Formula; Space group; Case; Theory; Remark; Computed band gap [eV]; observed
BaIn2O4; Fd-3m; at 1.5 GPa; DSH; -; 4.35; BaIn2O4 (monoclinic, P21/c) at ambient pressure: band gap 2.8 eV (powder, diffuse reflectance)
TlGa3Al2As6; P3m1; on the lattice of TlGa3Al2P6; HISS; -; 1.16; -
W2CuCS2; P3m1; on the lattice of Nb2CuCS2; DFT (PBEsol); -; 0.00; -
B2NP; P-4m2; at 2 GPa; hybrid DFT (HSE06); -; 1.42; -
Ti2SiO6; C2, No. 5; -; DD-PBE0; -; 6.70; -
WOBr2I2; C2/m, No. 12; -; vdW-DF-cx; -; 0.00; -
ordered ScSe0.5Te0.5; R-3m, No. 166; -; DFT (r2SCAN); -; 0.00; -
CaCdOTe; P63mc; -; AM05; -; 0.68; -
MgSe; P42/mnm; -0.8% biaxial strain in the (100) plane; hybrid DFT (HSE06); -; 3.66; unstrained MgSe (zinc blende, F-43m): band gap 4.05 eV (300 K)
TiCu2Al3; Pm, No. 6; -; hybrid DFT (HSE06); -; 0.00; -
Mo3S2SeTe3; Cm, No. 8; -; DFT (PBEsol); -; 0.66; -
Cs3KLi4O4; P1, No. 1; -; HSE12s; -; 2.93; -
WC-type MoP; -; +1.5% equibiaxial strain in (11-20); PBEsol+DMFT; -; 0.00; unstrained MoP (P-6m2): band gap 0 eV (a metal, no gap)
InSbSe3; Cmc2_1, No. 36; uniaxial strain ε = -3% along [100]; evGW@r2SCAN; -; 0.96; unstrained InSbSe3 (α, orthorhombic): band gap 1.1 eV
InAl3P3Sb; R3m, No. 160; -; hybrid DFT (HSE06); -; 1.10; -
HfTa3Rh4; Cm, No. 8; +1.6% (001) biaxial strain, out-of-plane dimension fixed; hybrid DFT (HSE06); -; 0.00; -
zinc blende BeS; F-43m, No. 216; +2% (110) biaxial strain, out-of-plane dimension fixed; OFR2; -; 3.23; unstrained BeS (F-43m): band gap 5.5 eV
SbSeBr; P6_3mc, No. 186; -; r2SCANh; -; 1.40; SbSeBr (SbSI type, Pnma): band gap 1.84 eV
Ba2LaNbO6; R-3, No. 148; +1.6% (0001) biaxial strain, out-of-plane dimension fixed; HISS+SOC; -; 5.27; -
HfTaAu; P4/nmm, No. 129; -; LDA (VWN); -; 0.00; -
ordered WS1.25Se0.75; P3m1, No. 156; -; HISS+SOC; -; 0.68; -
KHO; Cmc21; -; hybrid DFT (HSE06); -; 5.60; -
InGaAl4N3P3; Cm, No. 8; uniaxial strain ε = +3% along [100]; r2SCAN0+SOC; -; 1.70; -
6H-SiC; P6_3mc, No. 186; +1.6% equibiaxial strain in (0001); DFT (PBEsol); -; 1.82; unstrained SiC (6H, P63mc): band gap 2.86 eV (300 K)
LaYO2BrI; Imm2, No. 44; -; HSE06+D3(BJ); -; 4.70; -
PtTe5; P2/m, No. 10; under +2.25% shear between [010] and [100]; hybrid DFT (HSE06); -; 0.00; -
AuZn; Pmma, No. 51; -; HSE12s; -; 0.00; AuZn (CsCl type, Pm-3m): band gap 0 eV (a metal, no gap)
KHF2; R-3m, No. 166; -; CAM-B3LYP; -; 11.71; -
Sn5S2Se2Te; R3m, No. 160; keeping the Pb5S2Se2Te lattice; hybrid DFT (HSE06); -; 0.49; -
ZnMoO4; P2_1/c, No. 14; -; DFT (r2SCAN); -; 4.62; ZnMoO4 (P2/c): optical gap 3.17 eV (at an unstated temperature, by optical absorption, on a powder of microcrystals)
Al5C3N; P6_3mc, No. 186; -; Hartree-Fock; -; 7.93; Al5C3N (alloy, P63/mmc): band gap 2.2 eV
ordered Mg0.6Zn0.4Se; I-4m2, No. 119; uniaxial strain ε = +3% along [110]; TM; doubtful: the cell may not be fully relaxed; 2.15; -